Simulation summary

crystal, symmetry, system, method, remark, result, measured
orthorhombic PdNiGeSi, #26, -, DFT (LDA), -, density of states within about 0.2 eV of the Fermi level 0.294 states/eV per atom, -
InAlN2, P3m1, -, DFT-PBE, -, volume 13.3 Å³ per atom, -
monoclinic Ta3NbO10, #6, -2.4% biaxial strain in the (001) plane, DFT-PBEsol, -, longest distance from O to its first shell of neighbours 2.220 Å, -
cubic NaLaHf2O6, #225, -, SevenNet-l3i5 (machine-learned potential), -, formation energy -3.18 eV per atom, -
InGaS2, -, sheet, HSE06@PBE, -, calculated band gap 2.60 eV, -
hexagonal ZnTe, #181, -, Stillinger-Weber (force field), doubtful: it relaxed to a cell whose proportions differ from the given one's by over 8%, volume 26.8 Å³ per atom, ZnTe (F-43m): volume 28.08 Å³/atom (diffraction)
LaBi3, Pm-3m, -, DFT-PBEsol, doubtful, mean Fermi velocity 8.180 10⁵ m/s, -
monoclinic Nb2CoAlS2, #6, -0.5% uniaxial strain along [100], DFT-PBE, -, volume 15.3 Å³ per atom, -
rhombohedral PbHgTe2, #160, -, SevenNet-0+D3(BJ) (machine-learned potential), doubtful: it relaxed to a cell whose proportions differ from the given one's by over 8%, formation energy -0.07 eV per atom, -
rhombohedral GeSi4C4Sn, #160, +1.6% biaxial strain in the (0001) plane, DFT-PBE, -, strain normal to the (0001) plane -0.734 %, -
hexagonal Ti2InC, #194, +0.75% uniaxial strain along [11-20], DFT-PBE, -, "density of states within about 0.2 eV of the Fermi level 0.309 states/eV per atom; energy relative to the unstrained cell 0.697 meV/atom; uniaxial stress, positive in tension 1.956 GPa", -
orthorhombic La2PdO4, #64, -, DFT-PBE, -, formation energy -2.52 eV per atom, -